Simulation summary

According to r2SCAN, CoNi2Cu2 [R3m] (+0.75% biaxial strain in the (0001) plane) has a mean atomic volume of 11.0 A^3/atom.
At the SevenNet-l3i5 (machine-learned potential) level, Bi2Te (bismuth telluride) [No. 164] ((0001) in-plane biaxial strain of +1.5%) shows a mean atomic volume of 36.3 A^3/atom.
At the PET-MAD-S 1.6 (machine-learned potential) level, TaSbO5 [P2/m] shows a mean atomic volume of 12.2 A^3/atom.
According to PET-MAD-S 1.6 (machine-learned potential), TaVS5 (tantalum vanadium sulfide) [No. 10] has a mean atomic volume of 20.9 A^3/atom.
At the LDA level, Al3P2As [No. 156] shows a mean atomic volume of 20.8 A^3/atom.
According to PBE, Hf3ZrO8 [Amm2] (-0.8% biaxial strain in the (001) plane) has a mean atomic volume of 11.2 A^3/atom.
At the PBE level, Ti2Hf2C3N [No. 166] (-3% strain applied along the [0001] axis) shows a mean atomic volume of 11.0 A^3/atom.
According to LDA, Ga2PAs [No. 156] (33% unlike-species pairs, P3m1 ordering) has a mean atomic volume of 20.8 A^3/atom.
According to PET-OMat-S (machine-learned potential), Sr2TiMnO6 (strontium titanium manganese oxide) [No. 123] (+2.4% strain applied along the [110] axis) (remark: not the ground state) has a mean atomic volume of 12.1 A^3/atom.
According to MACE-MPA-0 (machine-learned potential), Sr2HfSnO6 (strontium hafnium tin oxide) [No. 225] has a mean atomic volume of 13.9 A^3/atom.
According to LDA, NbPtS4 (niobium platinum sulfide) [No. 10] has a mean atomic volume of 18.2 A^3/atom.
According to MACE-MPA-0 (machine-learned potential), intermetallic Mo3Pt [No. 221] has a mean atomic volume of 15.7 A^3/atom. When Mo3Pt (Pm-3n) is measured, the volume is 15.50 Å³/atom (diffraction).